At the DFT (r2SCAN) level, Mn2N (space group P6_3/mmc) shows a c33 of 728.1 GPa, a c44 of 175.4 GPa, a polycrystalline Poisson's ratio ν (Hill average) of 0.255, a longitudinal sound velocity vl (polycrystalline) of 8.790 km/s, a polycrystalline transverse sound velocity of 5.039 km/s and an elastic-constant Debye temperature TD of 813.9 K.
According to hybrid DFT (HSE06), Cu2Ga4S6IBr (space group P1) (at 3 GPa) has a longest Ga bond length in the first coordination shell of 2.506 Å and a relative volume change of -5.477 %.
At the hybrid DFT (HSE06) level, KTaO2 (space group P6_3/mmc) shows a calculated smallest direct gap of 2.174 eV.
At the mBJ level, LaSiO (space group R-3m) shows a hole effective mass mh* harmonically averaged over directions of 1.762 mₑ and a median optical transition energy E_med of 3.973 eV.
According to r2SCAN+rVV10, TaSnS2Se2 (space group P-3m1) has an atomic volume of 22.6 Å3/atom.
According to DFT-LDA, Sc5MnPd4 (space group P4/mmm) (spin-paired calculation) has an average DOS within approximately ±0.4 eV of the Fermi level of 0.865 states/eV per atom.
At the DFT (r2SCAN) level, ScPt2Co (space group P4/mmm) shows an average DOS within approximately ±0.2 eV of the Fermi level of 0.475 states/eV per atom, a mean Fermi speed of 4.055 10⁵ m/s, a near-EF spin polarization of -64.21 % and a highest spin magnetic moment among all atomic sites of 1.873 μB.
According to DFT (PBEsol), Ba2HfO4 (space group I4/mmm) ((110)-plane biaxial strain: +1%) has an energy difference ΔE with respect to the unstrained lattice of 2.016 meV per atom and an average in-plane normal stress (+ tensile, − compressive) of 2.151 GPa.
At the DFT (r2SCAN) level, Ag6Pd2Sn3Sb (space group Pmm2) shows an average DOS within approximately ±0.4 eV of the Fermi level of 0.426 states/eV per atom.
According to DFT (PBEsol), RbVBr3 (space group P6_3/mmc) (under uniaxial strain of -1.5% in the [1-100] direction) has an atomic volume of 29.2 Å3/atom. Measurements on unstrained RbVBr3 (P63/mmc) find a volume of 29.85 Å³/atom (diffraction).
According to DFT (r2SCAN), Zn3SSeTe (space group Imm2) (under uniaxial strain of -3% in the [010] direction) has an atomic volume of 23.1 Å3/atom.
At the AM05 level, PbHgSe2 (space group Pmc2_1) (remark: doubtful: it includes the strain energy of another functional's geometry) shows a formation energy per atom of -0.34 eV/atom.